Computed values

Compound & Symmetry & Case & Theory & Computed bandgap [eV] & lab value \\
\hline
CsAu & Pm-3m & -0.5% biaxial strain in the (001) plane & HSE06 hybrid DFT & 1.00 & unstrained CsAu (CsCl type, Pm-3m): optical gap = 2.6 eV (298 K) \\
BN & F$\bar{4}$3m & at p = 8 GPa & GW (G0W0@PBEsol) & 6.08 & BN (cubic, F-43m) at ambient pressure: band gap = 6.4 eV \\
D022-Ga$_{3}$Ti & - & - & r2SCAN meta-GGA & 0.00 & band gap = 0 eV (tetragonal, a metal, no gap) \\
rock-salt ClK & - & - & DFT (PBEsol) & 5.14 & band gap = 8.5 eV (NaCl structure, approximate value) \\
intermetallic HfRhCoAl & P4mm & in the unit cell of TiRhCoAl & WC & 0.00 & - \\
half-Heusler BiNiSc & F$\bar{4}$3m & - & HSE06 hybrid DFT & 0.29 & - \\
Al & Fm-3m & at 15 GPa & DFT-LDA & 0.00 & Al (Fm-3m) at ambient pressure: band gap = 0 eV (a metal, no gap) \\
NaCl-type SrTe & - & +1.2% isotropic strain within the (111) plane & DFT-LDA & 1.42 & unstrained SrTe (Fm-3m): smallest direct gap = 3.6 eV (optical spectroscopy) \\